Computed values

r²SCAN predicts that TlZn3GaO6 (R3m) has a cell volume per atom of 12.1 A^3/atom. r²SCAN gives Li (Fm-3m) a cell volume per atom of 21.0 A^3/atom. Measurements on it find a volume of 21.35 Å³/atom (diffraction).